Computed values

Q: What does r²SCAN+rVV10 give for CoLaSi(001) surface (space group No. 129) (La-terminated, with Si beneath)?
A: The electron work function is 2.36 eV.
When CoLaSi (P4/nmm) is measured, the work function is 2.7 eV.

Q: What does hybrid DFT (HSE06) give for sulfur-site chlorine (Cl(S)) in Dy2OS2 (space group No. 62) (site 4c at 0.32 0.25 0.55) (remark: further charges may be stable; 4f levels left out)?
A: The (+/0) donor level above the valence band is 3.10 eV and the (+/0) donor level below the conduction band is 0.03 eV.

Task: estimate the DFT (r2SCAN) result for AsErOZn(102) surface (space group No. 129) (ZnO-terminated, with As beneath).
Answer: change in distance of the outermost Zn atoms from the slab midplane on relaxation -0.17 angstrom and change in distance of the outermost O atoms from the slab midplane on relaxation -0.12 angstrom

Q: What does DFT (r2SCAN) give for the (103) surface of CaRu2GeP (space group I4mm) (ending in Ru over P)?
A: The electron work function is 3.93 eV.